| Crystal | Symmetry | Case | Functional | Remark | Total magnetic moment per atom [μ_B/atom] | measured |
|---|---|---|---|---|---|---|
| monoclinic Cl4 K1 O1 Os1 | #12 | -1.6% axial strain in the [010] direction | rev-vdW-DF2 | - | 0.12 | - |
| CrCoPt2 | P4/mmm | - | PBEsol | doubtful | 0.28 | - |
| Be5Fe | F-43m | spins alternating (111) planes | PBEsol | - | 0.00 | - |
| trigonal Cr1 Na1 Se2 | #164 | - | HISS | - | 0.75 | Cr1 Na1 Se2 (R-3m): saturation moment per atom = 0.75 μB (single crystal, in a saturating field, 2 K, SQUID magnetometry) |
| rhombohedral Ca2 I6 Mn1 | #148 | - | DD-RSH-CAM | - | 0.56 | - |
| orthorhombic Co3 Mn1 Ni3 Pt1 | #38 | - | PBEsol | - | 1.25 | - |
| trigonal Ba1 Eu1 Ir1 Zn6 | #156 | in the unit cell of BaCaIrZn6 | PBEsol | - | 0.77 | - |
| FeIr4In3 | P4/mmm | on the lattice of FeIr4Al3 | r2SCAN+rVV10 | - | 0.54 | - |